We ran HSE06 on Cu2In2S3Se (space group C2) and found that its calculated VBM–CBM gap is 0.72 eV. In experiments on CuInSe0.5S1.5 (alloy, I-42d), the band gap is 1.33 eV (film, 295 K, optical transmission).
We ran HSE06@PBE on cubic lanthanum aluminum oxide (space group Pm-3m) (+1% (001) biaxial strain) and found that its calculated VBM–CBM gap is 4.92 eV. As measured, unstrained LaAlO3 (perovskite) has a band gap of 5.6 eV (d-state bandgap).
We ran PBE0@PBE on ZrI4 (space group C2/c) (-1.5% biaxial strain in the (001) plane) and found that its calculated VBM–CBM gap is 3.36 eV.
When NbNi4 (space group I4/m) is calculated with PBE+D2, the calculated VBM–CBM gap is 0.00 eV.
When ScIn3O6 (space group R3) (on the lattice of In3GaO6) is calculated with PBE+U, the calculated VBM–CBM gap is 2.51 eV.
When YTlBr4 (space group Cmmm) (+1.5% uniaxial strain along [001]) is calculated with HSE06@PBE, the calculated VBM–CBM gap is 4.01 eV.
When CsKHfF6 (space group P3m1) (+2.4% (0001) biaxial strain) is calculated with GW (G₀W₀@PBEsol), the calculated VBM–CBM gap is 10.51 eV.
When SrPbTi2O6 (space group P4/mmm) (on the lattice of SrCaTi2O6) is calculated with LDA, the calculated VBM–CBM gap is 1.90 eV. When Pb0.5Sr0.5TiO3 (alloy) is measured, the optical gap is 3.55 eV (film).
We ran LDA on Mg17La2 (space group P63/mmc) (-3% (11-20) biaxial strain) and found that its calculated VBM–CBM gap is 0.00 eV.
We ran TPSS on TiMoCo4 (space group F-43m) and found that its calculated VBM–CBM gap is 0.00 eV.
We ran HSE06@PBE on Lu2Ge2O5 (space group P-3m1) (P = 3 GPa) and found that its calculated VBM–CBM gap is 1.53 eV.
When Ca2ZrTiO6 (space group Pmm2) is calculated with rSCAN, the calculated VBM–CBM gap is 3.41 eV.
We ran SCAN on zinc-blende mercuric selenide and found that its calculated VBM–CBM gap is 0.00 eV. Experimentally, it has a band gap of 0.0 eV (zero-gap material).
When zinc-blende magnesium telluride is calculated with PBEsol, the calculated VBM–CBM gap is 2.30 eV. In the lab, it shows a band gap of 3.6 eV.
We ran SCAN on In3AlP2Bi2 (space group R3m) and found that its calculated VBM–CBM gap is 0.00 eV.
When W4CoP (space group P4/mcc) (lattice parameters set to Nb4CoP values) is calculated with LDA, the calculated VBM–CBM gap is 0.00 eV.
We ran r2SCAN on Ag3In3SnSb (space group Pm) (-1.2% (010) biaxial strain) and found that its calculated VBM–CBM gap is 0.00 eV.
We ran HSE06@PBE on SnSi2O6 (space group C2) (ε_biax = -2.25% in the (001) plane, all other strains zero) and found that its calculated VBM–CBM gap is 5.24 eV.
We ran LAK on HfNb2TiO8 (space group Pm) (P = 4 GPa) and found that its calculated VBM–CBM gap is 0.00 eV.
When MgZn3S2Se2 (space group P3m1) (+2% uniaxial strain along [1-100]) is calculated with PBEsol, the calculated VBM–CBM gap is 1.41 eV.
We ran GW (G₀W₀@PBE) on SnSiO4 (space group Cmmm) (+2.4% biaxial strain in the (010) plane, other dimensions held) and found that its calculated VBM–CBM gap is 3.34 eV.
When Li2NiMn3O8 (space group R-3m) (-1% (0001) biaxial strain) is calculated with r2SCAN (remark: not the ground state), the calculated VBM–CBM gap is 0.67 eV.
We ran PBE on BaSrHfTiO6 (space group F-43m) (P = 20 GPa) and found that its calculated VBM–CBM gap is 2.71 eV.
When Ti3W3SiGe2 (space group P-62m) is calculated with revPBE, the calculated VBM–CBM gap is 0.00 eV.
We ran PBE on TaRuCo2 (space group P4/mmm) (+4.5% shear strain between [001] and [110]) and found that its calculated VBM–CBM gap is 0.00 eV.
We ran AM05 on TiTaSi4 (space group F222) and found that its calculated VBM–CBM gap is 0.00 eV.
We ran GW (G₀W₀@PBE) on K2NaCl3 (space group P-3m1) and found that its calculated VBM–CBM gap is 7.86 eV.
When InGa4AlP6 (space group R3) (+1% (0001) biaxial strain) is calculated with RPBE, the calculated VBM–CBM gap is 1.35 eV.
When GeSiO4 (space group Ima2) (P = 3 GPa) is calculated with PBE, the calculated VBM–CBM gap is 4.04 eV.
We ran WC on HfNbO4 (space group P-4m2) (uniaxially strained by -4.5% along [100], zero transverse strain) and found that its calculated VBM–CBM gap is 0.00 eV.
When CsKSnCl6 (space group F-43m) (under uniaxial strain of -2.4% in the [001] direction) is calculated with RPBE, the calculated VBM–CBM gap is 2.62 eV.
When a two-dimensional crystal of BiSbSe3 is calculated with HSE06@PBE, the calculated VBM–CBM gap is 1.12 eV.